DFT results

[r2SCAN] MnP-type PdGe (space group Pnma), (010) surface, 3.6 Å film: density of states within about 0.4 eV of the Fermi level = 0.512 states/eV per atom
[HSE06@PBE] ferroelectric lithium tantalate (space group R3c, rhombohedral), (11-20) face, 10.3 Å thick film: computed band gap = 5.31 eV [measured: bulk LiTaO3 (R3c): band gap = 4.8 eV (powder, UV-vis diffuse reflectance)]
[PBEsol] rhombohedral GaInO6Sc2 (space group R3, rhombohedral), Ge at the Ga position (Ge(Ga)), substituted fraction x = 1/4: lattice constant a = 5.314 Å, lattice constant c = 14.05 Å, mean distance from the doped site to its 6 nearest neighbours = 2.059 Å, change in volume per atom = 0.861 %
[PBE] monoclinic BiSb (bismuth antimonide) (space group P21/m, monoclinic): volume = 34.7 Å³ per atom
[PBE] rhombohedral AgCu3O2 (space group R-3m, rhombohedral): mean electron effective mass = 0.96 electron masses
[GLLB-SC] monoclinic PbS2Sn (space group P21/m, monoclinic), freestanding sheet, 3-layer stack: hole mass (harmonic mean over directions) = 0.294 m_e
[PBE] Sn7Si (space group P-43m): density of states within about 0.4 eV of the Fermi level = 0.077 states/eV per atom
[PBEsol+D3(BJ)] In5PAsSb3 (space group R3m), (11-20) surface, 6.7 Å film: ionization potential = 4.72 eV
[PBE] CdGeBr2Cl4, sheet (remark: doubtful: it includes the strain energy of another functional's geometry): energy of mixing from CdGeBr6 and CdGeCl6 as such sheets = 1.403 meV/atom
[revTPSS] hexagonal C3TaW2 (space group P-6m2, hexagonal), neutral C vacancy (V(C)) (next to 6 W), pure-element reservoirs, 24-atom supercell (remark: doubtful: it includes the strain energy of another functional's geometry): formation energy = 2.52 eV
[LDA] orthorhombic ordered Si1.5Ge0.5C (space group Pmm2, orthorhombic), neutral Si vacancy (V(Si)) (site 1 of 4), supercell of 24 atoms: density of states within about 0.4 eV of the Fermi level = 0.141 states/eV per atom
[rSCAN] trigonal Co2Fe (space group P-3m1, trigonal): density of states within about 0.2 eV of the Fermi level = 0.706 states/eV per atom, mean Fermi velocity = 4.236 10⁵ m/s, spin polarisation near the Fermi level = -61.98 %, largest spin moment on one atom = 2.841 μB
[PBE] orthorhombic PdPtSTe (space group Pmm2, orthorhombic), Bi at the Pt position (Bi(Pt)), doped with 12.5% bismuth: density of states within about 0.4 eV of the Fermi level = 0.228 states/eV per atom
[PBEsol] monoclinic AuSb2Sn2 (space group C2/c, monoclinic), (001) face, 13.0 Å thick film: surface energy = 0.46 J/m²
[PBE0] orthorhombic B4CdH16Mg (space group Cmm2, orthorhombic) (remark: doubtful: it includes the strain energy of another functional's geometry): energy of mixing from MgB2H8 and CdB2H8 in the P42nm structure = 0.363 meV/atom
[PBEsol] tetragonal AgW4 (space group I4/mmm, tetragonal), (110) face, 6.8 Å thick film: work function = 5.04 eV
[PBE] rhombohedral AuCu3OS (space group R3m, rhombohedral), P at the S position (P(S)), substituted fraction x = 1/4: lattice constant a = 6.078 Å, lattice constant c = 9.587 Å, mean distance from the doped site to its 4 nearest neighbours = 2.186 Å, change in volume per atom = -3.114 %
[PBE+D3(BJ)] trigonal ordered Hf0.5Ti0.5Se2 (space group P-3m1, trigonal), Zr at the Ti position (Zr(Ti)), substituted fraction x = 1/4: substitution energy = -0.72 eV
[PBEsol] thortveitite-type indium germanate, (110) face, 5.2 Å thick film: electron affinity = 5.78 eV
[PBE+D3(BJ)] LiBr (lithium bromide), (001)-oriented film, slab thickness of about 14 Å: ionization potential = 6.56 eV
[PBEsol] L10 GaTi (space group P4/mmm, tetragonal), (101) face, 9.1 Å thick film: density of states within about 0.2 eV of the Fermi level = 1.061 states/eV per atom
[MACE-MPA-0+D3(BJ) (machine-learned potential)] rhombohedral ordered Ge1.5Si1.5N4 (space group R3, rhombohedral), Sb at the Ge position (Sb(Ge)), substituted fraction x = 1/6: substitution energy = 2.53 eV
[SevenNet-l3i5+D3(BJ) (machine-learned potential)] wurtzite cadmium sulphide, (10-10) face, 3.6 Å thick film: surface energy = 0.42 J/m²
[r2SCAN] Al3BiAsSb (space group P3m1), (11-20) surface, 6.4 Å film: surface energy = 0.60 J/m²